{"formula": "PtPd2TiSi3Ge", "sg": "Pm", "xc": "DFT (LDA)", "density of states within about 0.4 eV of the Fermi level [states/eV per atom]": 0.535}
{"formula": "HfO2", "sg": "P4_2/nmc", "xc": "AM05", "remark": "doubtful: it includes the strain energy of another functional's geometry", "energy of formation [eV per atom]": -3.5, "experiment": "HfO2 (P21/c): formation enthalpy = -1145 kJ/mol, or -3.955 eV/atom (298 K, Barin thermochemical tables)"}
{"formula": "Ga4In7AlAs12", "sg": "P1", "xc": "PET-OMat-S (machine-learned potential)", "shear modulus (Hill average) [GPa]": 29.13, "Young's modulus (Hill average) [GPa]": 73.65, "highest zone-centre vibration of the computed cell [cm⁻¹]": 321.6, "energy of mixing from In2GaAs3 and Al2GaAs3 in the Cm structure [meV/atom]": 4.606}
{"formula": "Al4Ga2As3Sb3", "sg": "Cm", "case": "Se_Sb defect (site 1 of 3), with 16.7% selenium", "xc": "DFT (r2SCAN)", "lattice constant a [Å]": 17.98, "lattice constant b [Å]": 4.180, "lattice constant c [Å]": 8.409, "mean distance from the doped site to its 4 nearest neighbours [Å]": 2.580, "change in volume per atom [%]": -1.211}
{"formula": "bcc In", "case": "(111) surface, 5.5 Å thick", "xc": "DFT-PBE", "work function [eV]": 4.1, "experiment": "In (I4/mmm): work function = 4.06 eV (photoemission)"}
{"formula": "Al2NP", "sg": "P3m1", "case": "(11-20) surface, 3.5 Å thick", "xc": "RPBE+D3", "ionization potential [eV]": 5.6}
{"formula": "Si2CN4", "sg": "Aea2", "case": "(100) surface, 8.3 Å film", "xc": "optB88-vdW", "electron affinity [eV]": 3.1}
{"formula": "SnSi3", "sg": "Fmm2", "xc": "PET-MAD-S 1.6 (machine-learned potential)", "shear modulus (Hill average) [GPa]": 33.11, "Young's modulus (Hill average) [GPa]": 85.50, "Poisson's ratio (Hill average)": 0.291, "longitudinal speed of sound in a polycrystal [km/s]": 5.746, "transverse speed of sound in a polycrystal [km/s]": 3.120, "elastic Debye temperature [K]": 355.5}
{"formula": "L10 FeNi", "sg": "P4/mmm", "xc": "DFT-PBEsol", "remark": "doubtful: the cell and its end members may not have kept one structure", "energy of mixing from Fe and Ni in the Fm-3m structure [meV/atom]": -84.43}
{"formula": "sphalerite-type CdTe", "xc": "DFT-PBEsol", "theoretical band gap [eV]": 0.6, "experiment": "band gap = 1.5 eV (sphalerite, at Γ)"}
{"formula": "ZrTiN2", "sg": "R-3m", "case": "neutral Zr-on-Ti antisite, 28-atom cell", "xc": "RPBE", "density of states within about 0.4 eV of the Fermi level [states/eV per atom]": 0.398}
{"formula": "SiCO4", "sg": "C222_1", "case": "(110) surface, 4.5 Å thick", "xc": "DFT (r2SCAN)", "ionization potential [eV]": 9.0}
{"formula": "MgSnGeO5", "sg": "Amm2", "xc": "SevenNet-0 (machine-learned potential)", "shear modulus (Hill average) [GPa]": 60.65, "Young's modulus (Hill average) [GPa]": 159.5, "Poisson's ratio (Hill average)": 0.315, "longitudinal speed of sound in a polycrystal [km/s]": 6.713, "transverse speed of sound in a polycrystal [km/s]": 3.490, "elastic Debye temperature [K]": 503.4}
{"formula": "Ti5ZrN6", "sg": "C2/m", "case": "(010) surface, 4.6 Å thick", "xc": "r2SCAN+rVV10", "work function [eV]": 3.4}
{"formula": "V2CdZnO7", "sg": "C2", "xc": "DFT (r2SCAN)", "remark": "doubtful: it includes the strain energy of another functional's geometry", "energy of formation [eV per atom]": -2.2}
{"formula": "YSc4N5", "sg": "I4/mmm", "case": "Cd substituting for Y, 1 in 5", "xc": "DFT-PBEsol", "density of states within about 0.4 eV of the Fermi level [states/eV per atom]": 0.117}